Computed values

With r2SCAN+D3(BJ), we obtain for monoclinic MoSeS in #12 a volume of 19.2 Å^3/atom.
Calculations on Ni replacing Co (Ni(Co)) in triclinic intermetallic CoAl7 in #2 (1 of 4 replaced) with DFT (PBE) (remark: doubtful: it includes the strain energy of another functional's geometry) yield a substitutional energy of -0.20 eV.
Calculations on Sn replacing Si (Sn(Si)) in rhombohedral ZnSiSb2 in #160 (1 of 13 replaced) with DFT (PBE) (remark: doubtful: it includes the strain energy of another functional's geometry) yield a substitutional energy of -0.55 eV.
With PBE+D3(BJ), we obtain for hexagonal ruthenium bromide RuBr3 in #193 a length of lattice vector a of 6.416 Å and a c-axis length of 5.833 Å. As measured, it has a = 6.487, c = 5.859 Å (293 K, diffraction).
Calculations on the (110) surface of W2MoSi6 in I4/mmm (9.1 Å film) with optB88-vdW (remark: doubtful: it includes the strain energy of another functional's geometry) yield a surface energy per unit area of 2.31 J/m^2.
Calculations on a (11-20)-oriented film of TaSiC2 (approximately 10 Å thick, indexed in the unit cell of the ordered structure) with revPBE yield an average DOS within approximately ±0.2 eV of the Fermi level of 0.238 states/eV per atom.
With PBEsol+U, we obtain for tetragonal Ba4Zr2HfTiO12 in #107 (remark: doubtful: it includes the strain energy of another functional's geometry) an enthalpy of mixing ΔH_mix from the P4mm end members Ba2ZrTiO6 and Ba2ZrHfO6 of 5.231 meV per atom.
Calculations on CaC2-type LuC2 with revPBE+D3(BJ) yield a calculated energy band gap of 0.00 eV. When it is measured, the band gap is 0 eV (a metal, no gap).
Calculations on the (11-20) surface of CoCuSi4 in R-3m (3.9 Å film) with DFT (PBE) yield a mean nearest-neighbour distance of 2.330 Å, a vertical distance between the film's topmost and bottommost nuclei of 2.337 Å and a minimum interatomic distance of 2.301 Å.
With DFT (PBE), we obtain for a (100) slab of orthorhombic intermetallic TiFe3Co2 in #65 (film thickness 4.0 Å) (remark: doubtful) a mean nearest-neighbour distance of 2.410 Å, a vertical distance between the film's topmost and bottommost nuclei of 2.496 Å and a minimum interatomic distance of 2.371 Å.
Calculations on monoclinic Ge2SiN4 in #6 with PET-OMAD-S (machine-learned potential) yield a volume of 11.7 Å^3/atom.
With DFT (PBEsol), we obtain for Al substituting for Ge (site 2 of 2) in GeSi2N4 in Pm (1 in 4) a substitutional energy of -0.94 eV.
Calculations on monoclinic intermetallic Fe2CoNi in #8 with SevenNet-0 (machine-learned potential) yield a polycrystalline shear modulus in the Voigt-Reuss-Hill approximation of 42.42 GPa, a Hill Young's modulus E_H of 112.8 GPa, a Poisson's ratio (Voigt–Reuss–Hill average) of 0.330, a longitudinal sound velocity v_l (polycrystalline) of 4.395 km s⁻¹, a transverse sound velocity v_t of the polycrystalline aggregate of 2.216 km s⁻¹ and a Debye temperature Θ_D from the average sound velocity of 332.4 K.
With PBE+D3(BJ), we obtain for Si replacing Ga (Si(Ga)) in trigonal indium gallium selenide In3GaSe4 in #156 (1 of 4 replaced) a length of lattice vector a of 3.975 Å, a c-axis length of 16.56 Å, a mean dopant-site bond length (CN = 4) of 2.446 Å and a per-atom volume change ΔV/V_0 of -0.179 %.
Calculations on the (010) surface of CuSn4 in Ccce (18.1 Å film) with DFT (PBE) yield a calculated energy band gap of 0.00 eV.
Calculations on tetragonal nickel sulfide Ni3S4 in #141 with DFT (PBEsol) yield an average DOS within approximately ±0.4 eV of the Fermi level of 0.608 states/eV per atom.
With CHGNet 0.3.0 (machine-learned potential), we obtain for a (10-10) slab of NiAs-type VP (film thickness 10.9 Å) a surface energy per unit area of 0.71 J/m^2.
Calculations on a (11-20) slab of rhombohedral Hf2Ti2C3N in #166 (film thickness 6.3 Å) with DFT (PBEsol) yield a surface energy per unit area of 3.41 J/m^2.
Calculations on tetragonal B8As4BiSb3 in #119 with DFT (PBE) yield a crystallographic density D_x of 6.112 g/cm3, a mean nearest-neighbour distance of 2.162 Å, a length of lattice vector a of 7.159 Å, a c-axis length of 10.18 Å, an average distance between Sb and its 4 nearest neighbours of 2.250 Å and an average distance between Bi and its 4 nearest neighbours of 2.302 Å.
Calculations on scheelite-type AgTcO4 with DFT (PBE) yield a volume of 14.6 Å^3/atom. Experimentally, it has a volume of 13.84 Å³/atom (100 K, diffraction).
Calculations on a neutral Si-site vacancy (V(Si)) (site 2 of 2) in monoclinic SnGe2Si3N8 in #5 (28-atom simulation cell) with PW91 yield a net magnetic moment of the simulation cell (spin only) of 4 Bohr magnetons and a maximum atom-resolved spin moment of 0.289 Bohr magnetons.
Calculations on an atomically thin sheet of MoO3-II (2-layer slab) with vdW-DF-cx yield an ionisation energy of 8.35 eV. When MoO3 (Pnma) is measured, the ionisation energy is 9.5 eV.
Calculations on a (110) slab of tetragonal AgGaS2 (film thickness 12.0 Å) with DFT (PBEsol) yield a surface energy per unit area of 0.43 J/m^2.
Calculations on a (11-20) slab of L1₁-ordered PtCu (film thickness 9.6 Å) with DFT (PBE) yield a surface energy per unit area of 1.86 J/m^2.
Calculations on the (001) surface of BaSiN2 in Cmce (7.6 Å film) with DFT (PBEsol) yield a surface energy per unit area of 1.47 J/m^2.
With PET-OMAD-S (machine-learned potential), we obtain for a (010) slab of orthorhombic lead tin sulfide PbSnS2 in #38 (film thickness 8.1 Å) a surface energy per unit area of 0.35 J/m^2.
With DFT-LDA, we obtain for neutral antisite Zr on the Pb sublattice (Zr(Pb)) (site 2 of 2) in tetragonal lead zirconium titanium oxide Pb2ZrTiO6 in #99 (30-atom simulation cell) a calculated largest gap near E_F of 2.381 eV and a calculated ε(lowest unoccupied) − ε(highest occupied) of 0.000 eV.
Calculations on a neutral Si-on-Co antisite in CoNiSi4 in R-3m (24-atom cell) with r2SCAN meta-GGA yield a mean outward NN displacement Δr around the defect of 0.110 Å and a maximum host-atom displacement Δr_max of 0.117 Å.
Calculations on the (110) surface of V2N in I41/amd (5.6 Å film) with WC yield a vacuum work function of 3.65 eV.
With DFT (PBE), we obtain for Cd replacing Al (Cd(Al)) (next to 4 Ag and 8 Al) in tetragonal intermetallic AgAl3 in #123 (1-in-24 doping, with -1% equibiaxial strain parallel to (001)) (remark: doubtful) an average DOS within approximately ±0.4 eV of the Fermi level of 0.338 states/eV per atom.
With rVV10, we obtain for rhombohedral Ge3Si5 in #160 a calculated largest gap near E_F of 0.457 eV and a calculated ε(lowest unoccupied) − ε(highest occupied) of 0.457 eV.
Calculations on neutral antisite Ge on the Si sublattice (Ge(Si)) in hexagonal Ge3Si3N8 in #174 (relative to the pure elements, supercell of 28 atoms) with PW91 (remark: doubtful: it includes the strain energy of another functional's geometry) yield a formation energy of 2.62 eV.